DFT results

Compound, Space group, System, Functional, Remark, Result, lab value
Cs2IrOCl5, Cmcm, "gap: HSE06, wavelength: 589, thickness: 500", "an independent-particle absorption spectrum (r2SCAN, shifted to HSE06's gap)", -, calculated blueshift of the optical absorption onset from the electronic band gap 0.10 eV; n at 589 nm 1.91; birefringence at 589 nm 0.093, -
Sr2AlSbO6, Fm-3m, -, "an independent-particle absorption spectrum (r2SCAN, shifted to HSE06's gap)", -, calculated blueshift of the optical absorption onset from the electronic band gap 0.82 eV; birefringence at 589 nm 0.000; n at 589 nm 1.88, -
chalcopyrite MgSiP2, -, "gap: G0W0, wavelength: 589, thickness: 500", "an independent-particle absorption spectrum (r2SCAN, shifted to G0W0's gap)", -, calculated blueshift of the optical absorption onset from the electronic band gap 0.87 eV; n at 589 nm 2.88; birefringence at 589 nm 0.033, -
Sr2TmTaO6, Imm2, "gap: G0W0, wavelength: 193, thickness: 500", "an independent-particle absorption spectrum (r2SCAN, shifted to G0W0's gap)", 4f levels left out, calculated blueshift of the optical absorption onset from the electronic band gap 0.37 eV; n at 193 nm 2.56; birefringence at 193 nm 0.017, -
Ca3Al2O6, R-3m, -, "an independent-particle absorption spectrum (r2SCAN+rVV10, shifted to HSE06's gap)", -, calculated blueshift of the optical absorption onset from the electronic band gap 0.58 eV; birefringence at 589 nm 0.021; n at 589 nm 1.74, "Ca3Al2O6 (phase not stated): refractive index = 1.71 (at 589 nm, cubic)"
SrScSi4N7, P6_3mc, "gap: HSE06, wavelength: 589, thickness: 500", "an independent-particle absorption spectrum (r2SCAN, shifted to HSE06's gap)", -, calculated blueshift of the optical absorption onset from the electronic band gap 0.24 eV; n at 589 nm 2.19; birefringence at 589 nm 0.010, -
ordered Sn0.5Ge0.5O2, Cmmm, -, "an independent-particle absorption spectrum (r2SCAN, shifted to HSE06's gap)", -, calculated blueshift of the optical absorption onset from the electronic band gap 0.82 eV; birefringence at 589 nm 0.073; n at 589 nm 1.98, -
InAl2N3, Cmc2_1, -, "an independent-particle absorption spectrum (r2SCAN, shifted to HSE06's gap)", -, calculated blueshift of the optical absorption onset from the electronic band gap 0.06 eV; birefringence at 589 nm 0.033; n at 589 nm 2.21, -
α-Bi2O2(SeO3), -, -, "an independent-particle absorption spectrum (r2SCAN, shifted to HSE06's gap)", -, calculated blueshift of the optical absorption onset from the electronic band gap 0.26 eV; birefringence at 589 nm 0.077; n at 589 nm 2.18, -
Gd2TiO5, Pnma, -, "an independent-particle absorption spectrum (r2SCAN, shifted to HSE06's gap)", -, calculated blueshift of the optical absorption onset from the electronic band gap 0.13 eV; birefringence at 589 nm 0.017; n at 589 nm 2.05, -
LiCdBO3, P-1, "gap: HSE06, wavelength: 589, thickness: 500", "an independent-particle absorption spectrum (r2SCAN, shifted to HSE06's gap)", -, calculated blueshift of the optical absorption onset from the electronic band gap 0.82 eV; n at 589 nm 1.75; birefringence at 589 nm 0.080, -
K3GaF6, Fm-3m, -, "an independent-particle absorption spectrum (r2SCAN, shifted to HSE06's gap)", -, calculated blueshift of the optical absorption onset from the electronic band gap 0.44 eV; birefringence at 589 nm 0.000; n at 589 nm 1.40, -
Ag2HgSiSe2S2, C2, -, "an independent-particle absorption spectrum (r2SCAN+rVV10, shifted to HSE06's gap)", -, calculated blueshift of the optical absorption onset from the electronic band gap 0.20 eV; birefringence at 589 nm 0.162; n at 589 nm 2.99, -
CsAs2Te4, P-1, -, "an independent-particle absorption spectrum (r2SCAN+rVV10, shifted to HSE06's gap)", -, calculated blueshift of the optical absorption onset from the electronic band gap 0.09 eV; birefringence at 589 nm 0.892; n at 589 nm 4.01, -
chalcopyrite MgGeP2, -, -, "an independent-particle absorption spectrum (r2SCAN+rVV10, shifted to HSE06's gap)", -, calculated blueshift of the optical absorption onset from the electronic band gap 0.75 eV; birefringence at 589 nm 0.084; n at 589 nm 3.20, -
CdNi2TeO6, R3, "gap: HSE06, wavelength: 589, thickness: 500", "an independent-particle absorption spectrum (r2SCAN+U, shifted to HSE06's gap)", -, calculated blueshift of the optical absorption onset from the electronic band gap 0.68 eV; n at 589 nm 2.10; birefringence at 589 nm 0.022, -
garnet-type Sr3Y2Ge3O12, -, -, "an independent-particle absorption spectrum (r2SCAN, shifted to HSE06's gap)", -, calculated blueshift of the optical absorption onset from the electronic band gap 0.21 eV; birefringence at 589 nm 0.000; n at 589 nm 1.81, -
Y2Hf2O5Se2, I4/mmm, -, "an independent-particle absorption spectrum (r2SCAN, shifted to HSE06's gap)", -, calculated blueshift of the optical absorption onset from the electronic band gap 0.03 eV; birefringence at 589 nm 0.015; n at 589 nm 2.38, -
BaAg2GeS4, I-42m, -, "an independent-particle absorption spectrum (r2SCAN, shifted to HSE06's gap)", -, calculated blueshift of the optical absorption onset from the electronic band gap 1.20 eV; birefringence at 589 nm 0.205; n at 589 nm 2.54, -
orthorhombic Ca2Si, Pnma, -, "an independent-particle absorption spectrum (r2SCAN, shifted to HSE06's gap)", -, calculated blueshift of the optical absorption onset from the electronic band gap 0.56 eV; birefringence at 589 nm 0.795; n at 589 nm 4.56, "Ca2Si (Pnma): refractive index = 3.53 (film, transmission and reflection spectra)"
KScW2O8, C2/m, -, "an independent-particle absorption spectrum (r2SCAN, shifted to HSE06's gap)", -, calculated blueshift of the optical absorption onset from the electronic band gap 0.16 eV; birefringence at 589 nm 0.032; n at 589 nm 2.18, -
hashemite (BaCrO4), -, "gap: HSE06, wavelength: 589, thickness: 500", "an independent-particle absorption spectrum (r2SCAN, shifted to HSE06's gap)", -, calculated blueshift of the optical absorption onset from the electronic band gap 0.02 eV; n at 589 nm 2.09; birefringence at 589 nm 0.044, "refractive index = 1.96 (hashemite, at 589 nm, orthorhombic)"
Ba8Mn8O21, Pm, "gap: HSE06, wavelength: 589, thickness: 500", "an independent-particle absorption spectrum (r2SCAN+U, shifted to HSE06's gap)", -, calculated blueshift of the optical absorption onset from the electronic band gap 0.14 eV; n at 589 nm 2.35; birefringence at 589 nm 0.099, -
Rb2LiNbS4, Fddd, -, "an independent-particle absorption spectrum (r2SCAN+rVV10, shifted to HSE06's gap)", -, calculated blueshift of the optical absorption onset from the electronic band gap 0.21 eV; birefringence at 589 nm 0.095; n at 589 nm 2.17, -